Calculations on the CsFe₂As₂(101) surface [I4/mmm, tetragonal] (film thickness 7.2 Å) with GGA-PBEsol yield an electron work function of 3.6 eV. Experimentally, CsFe2As2 (122-type iron arsenide, I4/mmm) has a work function of 1.3 eV ((001) face, photoemission spectroscopy). With GGA-PBEsol, we obtain for the (0001) surface of InCu3O2 [R-3m] (6.5 Å film) an E_surf of 0.2 J m⁻². Calculations on a neutral Ag vacancy in Cs₂RbAgF₆ [Fm3̄m, cubic] (40 atoms/cell) with LDA (remark: doubtful: the average over energy may be far from the value at the Fermi level itself, and can even change the other way) yield a near-Fermi-level density of states (DOS, window half-width ≈ 0.4 eV) of 0.581 states/eV per atom. Calculations on substitutional Zn on the In site in ordered In₀.₂₅Ga₀.₇₅Se [P3m1, trigonal] (1 in every 4 substituted) with LDA (remark: doubtful) yield a total magnetic moment per cell of 0.000 Bohr magnetons and a largest on-site spin moment of 0.000 Bohr magnetons. With GGA-PBE, we obtain for the CoNiAl₂(100) surface [P2₁, monoclinic] (film thickness 4.6 Å) a mean distance to the closest neighbouring atom of 2.372 Å, a geometric slab thickness excluding atomic radii of 3.007 Å and a shortest interatomic distance d_min of 2.335 Å. With PET-OMat-S (machine-learned potential), we obtain for ordered CdSe₀.₅S₀.₅ [P4̄m2, tetragonal] a volume per atom of 28 Å³/atom. Calculations on Sc3CoC4 [Immm] with GGA-PBEsol yield a length of lattice vector a of 3.397 Å, a unit-cell edge length b of 4.296 Å, a unit-cell parameter c of 11.83 Å, a density of 4.651 g/cm3, a mean distance to the closest neighbouring atom of 1.860 Å and a shortest interatomic distance d_min of 1.451 Å. Experimentally, it has a = 3.395, b = 4.375, c = 11.997 Å (high-temperature orthorhombic, single crystal, 300 K, single-crystal X-ray diffraction, on the paper's own axes). With LDA, we obtain for the elemental silicon-II(001) surface (film thickness 10.6 Å) (remark: doubtful) a near-Fermi-level density of states (DOS, window half-width ≈ 0.2 eV) of 0.340 states/eV per atom. Calculations on the SrAg₂Si₂(100) surface [I4/mmm, tetragonal] (film thickness 8.8 Å) with r²SCAN+D3(BJ) (remark: doubtful) yield a near-Fermi-level density of states (DOS, window half-width ≈ 0.2 eV) of 0.397 states/eV per atom. With GGA-PBE, we obtain for ScGaN2 [P4/mmm] a volume per atom of 11 Å³/atom. Calculations on a thin film exposing the (100) face of zirconium oxide (roughly 9 angstroms thick) with GGA-PBE yield an electron affinity χ of 2.2 eV. Calculations on GeSi3 [Fmm2] with PET-OMAD-S (machine-learned potential) yield a ΔHf of 0.1 eV/atom.